* LaZrGe (P4/nmm): PET-OMat-S (machine-learned potential) shear modulus (VRH average) 18.31 GPa, VRH Young's modulus 49.46 GPa, elastic stiffness coefficient c11 91.87 GPa, elastic stiffness coefficient c12 57.84 GPa, elastic stiffness coefficient c13 35.31 GPa, elastic stiffness coefficient c33 68.82 GPa
* TaSi5C4Ge2 (P3m1): HSE06 hybrid DFT atomic volume 13.5 Å³ per atom
* Sc2SSeH2 (P-3m1): r2SCAN meta-GGA lowest zone-center optical phonon frequency (negative if imaginary) 149.7 cm^-1
* Y3Ga (Pm-3m): OFR2 electronic DOS in a window of about ±0.2 eV centered on the Fermi energy 1.234 states/eV per atom, Fermi velocity averaged over the Fermi surface 2.839 10⁵ m/s
* Mg4Sb2O (I4/mmm): WC calculated Eg (direct) 0.858 eV
* Zr2S (P6_3/mmc): GGA-PBEsol atomic volume 19.7 Å³ per atom
* Ge2MnTe4 (C2/m): GGA-PBEsol calculated band gap Eg 0.00 eV
* wurtzite boron phosphide, +0.5% (10-10) biaxial strain: r2SCAN meta-GGA length of lattice vector c 5.316 angstrom, D_calc 2.954 g/cm^3, average nearest-neighbor distance 1.959 angstrom, shortest B–X distance (X in the first shell) 1.959 angstrom, maximum first-shell bond length around boron 1.989 angstrom, relative change in the (10-10) interplanar spacing -0.086 %; vs measured: unstrained BP (sphalerite, F-43m): density 2.97 g/cm³ (theoretical (X-ray) density)
* indium (R-3m): r2SCAN meta-GGA electronic DOS in a window of about ±0.2 eV centered on the Fermi energy 0.505 states/eV per atom, polarization-averaged intraband plasma energy 9.932 eV, ħω_p,ab 9.711 eV, Drude plasma energy ħω_p along the c axis 10.36 eV, ρ0λ averaged over transport directions 7.625 10⁻¹⁶ Ω m², bulk resistivity × MFP, basal plane 7.885 10⁻¹⁶ Ω m²; vs measured: In (I4/mmm): plasma energy 10.9 eV (unrestricted Drude plus two-Lorentz fit)
* ScTiRe4 (F-43m): PET-OMat-S (machine-learned potential) K0 234 GPa
* PdNi2InSb (P3m1), at 2.5 GPa: r2SCAN meta-GGA (remark: without LO-TO splitting) highest optical phonon frequency at Γ 279 cm^-1
* Sr2BiTaO6 (C2/m): r2SCAN meta-GGA one-third of the trace of the high-frequency dielectric tensor 4.995, directionally averaged long-wavelength refractive index 2.235
* lithium hexahydridoplatinate(IV) (Fm-3m), +2.4% (001) biaxial strain: GGA-PBEsol lowest zone-center optical phonon frequency (negative if imaginary) 158.4 cm^-1, one-third of the trace of the high-frequency dielectric tensor 4.330, directionally averaged long-wavelength refractive index 2.081, Δn (ne − no) 0.001
* Mg2CdI6 (C2/m): DFT-LDA atomic volume 32.9 Å³ per atom
* Zn3In2O6 (R3m), -1.5% (0001) biaxial strain: r2SCAN meta-GGA strain energy per atom 5.722 meV per atom, mean in-plane stress (negative in compression) -4.939 GPa
* barium indate (C2/m): r2SCAN meta-GGA (remark: without LO-TO splitting) highest optical phonon frequency at Γ 586 cm^-1